First-principles data

* In3Y in Pm-3m, cubic, fixed YTl3 cell: MACE-MPA-0 (machine-learned potential) Hill shear modulus 22.03 GPa, E_VRH 53.25 GPa, elastic constant C11 54.64 GPa, elastic constant C12 18.32 GPa, elastic constant C44 25.07 GPa, VRH Poisson's ratio 0.208
* VNiN2Br2 in P-6m2, hexagonal: rev-vdW-DF2 volume 16 Å³/atom
* SnSi3O8 in Cmmm, orthorhombic: revPBE+D3(BJ) theoretical bandgap energy 3.5 eV
* rocksalt indium arsenide in Fm-3m, cubic: revPBE+D3(BJ) volume 22 Å³/atom [expt.: InAs (F-43m): volume 27.79 Å³/atom (diffraction)]
* spinel magnesium cobaltite, initial structure: Fd-3m: r2SCAN0 theoretical bandgap energy 5.5 eV
* Sr3HfTiO7 in I4mm, +1% biaxial strain in the (110) plane: r²SCAN strain perpendicular to the (110) plane -0.669 %
* copper indium oxide (CuInO2) in P3m1, trigonal, under uniaxial strain of +3% in the [0001] direction: PET-OMAD-S (machine-learned potential) volume 14 Å³/atom [expt.: unstrained CuInO2 (R-3m): volume 13.60 Å³/atom (diffraction)]
* R8 silicon in R-3, rhombohedral, under uniaxial strain of -0.5% in the [0001] direction: Stillinger-Weber (force field) E_strained − E_unstrained 0.099 meV/atom, uniaxial stress σ (positive in tension) -0.369 GPa
* Mg2AsCl in R3m: PBEsol (remark: without LO-TO splitting) highest-frequency Γ mode without LO–TO splitting 324 1/cm
* TiZrSi2 in Pmmm, orthorhombic, at p = 16 GPa: r²SCAN volume 15 Å³/atom
* GaBNP in P-6m2, hexagonal, +1% biaxial strain in (0001), no Poisson relaxation: PET-OMat-S+D3(BJ) (machine-learned potential) min. optical phonon freq. at Γ (imag. as negative) -59.22 1/cm
* ZnCdS2 in P3m1, trigonal, +1% (0001) biaxial strain: PBEsol volume 22 Å³/atom
* NiAs-type titanium monosulfide: PBE calculated density 4.466 g cm⁻³, average nearest-neighbor distance ⟨d_NN⟩ 2.480 Å, a-axis lattice constant 3.257 Å, cell length c 6.468 Å, shortest interatomic distance involving Ti 2.480 Å [expt.: density 4.46 g/cm³, a = 3.3, c = 6.44 Å (NiAs type, low-temperature form)]
* PbSn2SiO8 in P2, monoclinic: SevenNet-0 (machine-learned potential) min. optical phonon freq. at Γ (imag. as negative) 105.1 1/cm
* lithium nitrate (LiNO3) in R-3c, rhombohedral: GW (G₀W₀@PBE) theoretical bandgap energy 6.8 eV
* TaScLi2 in Pmm2, orthorhombic, under uniaxial strain of +1.5% in the [100] direction: vdW-DF2 (remark: doubtful: the average over energy may be far from the value at the Fermi level itself, and can even change the other way) near-Fermi-level density of states (DOS, window half-width ≈ 0.2 eV) 0.913 states/eV per atom
* WMoO5 in Amm2, orthorhombic: revPBE near-Fermi-level density of states (DOS, window half-width ≈ 0.2 eV) 0.316 states/eV per atom
* merenskyite (palladium ditelluride), at p = 8 GPa: LAK near-Fermi-level density of states (DOS, window half-width ≈ 0.2 eV) 0.445 states/eV per atom, average v_F 7.453 10⁵ m/s
* In2STe2, 2D sheet: PBE average nearest-neighbor distance ⟨d_NN⟩ 2.822 Å, vertical height h between the lowest and highest atoms 6.874 Å, a-axis lattice constant 4.106 Å, In-site bond distance averaged over the first neighbor shell 2.869 Å
* W3Ta2CN4 in Amm2, orthorhombic, under uniaxial strain of +1% in the [001] direction: revPBE near-Fermi-level density of states (DOS, window half-width ≈ 0.2 eV) 0.330 states/eV per atom
* CaF2-type nickel disilicide: PBEsol min. optical phonon freq. at Γ (imag. as negative) 310.5 1/cm
* gallium telluride (GaTe), 2D sheet, fixed GaSe cell: PBEsol electron affinity (EA) 3.7 eV
* half-Heusler SnPtTi: PBE0 theoretical bandgap energy 2.0 eV
* molybdenum phosphide (MoP) in P-6m2, hexagonal: CHGNet 0.3.0 (machine-learned potential) volume 15 Å³/atom [expt.: volume 14.35 Å³/atom (diffraction)]
* Ni3Te2 in P21/m, -0.5% biaxial strain in the (001) plane: PBEsol near-Fermi-level density of states (DOS, window half-width ≈ 0.2 eV) 0.812 states/eV per atom, E_strained − E_unstrained 0.519 meV/atom, mean in-plane stress (negative in compression) -0.858 GPa
* TiSiC2 in P3m1, trigonal, +2% (0001) biaxial strain: PBE E_strained − E_unstrained 8.512 meV/atom, mean in-plane stress (negative in compression) 5.703 GPa
* La2Ru6InSi3 in Pmm2: SCAN theoretical bandgap energy 0.0 eV
* In3YSi2 in P6/mmm, hexagonal: PBEsol calculated density 5.902 g cm⁻³, average nearest-neighbor distance ⟨d_NN⟩ 2.967 Å, cell length c 4.785 Å, ⟨d⟩ from the In site to its 8 NNs 2.898 Å
* Hf2Zr5N7 in C2/m: PBEsol E_form -2.0 eV per atom
* Zn2HgCdS4 in P3m1, trigonal, -1% (0001) biaxial strain: Stillinger-Weber (force field) E_strained − E_unstrained 2.029 meV/atom, mean in-plane stress (negative in compression) -1.469 GPa
* rutile FeF2 in P42/mnm, +3.38% shear strain between [110] and [001]: r2SCAN+rVV10 maximum spin magnetic moment on a single atom 3.408 μB [expt.: unstrained FeF2 (P42/mnm): ordered moment 4 μB (for Fe, 23 K)]
* ZrGe2SiO8 in C2, monoclinic, -3% (001) biaxial strain: rigid-ion Morse (force field) volume 18 Å³/atom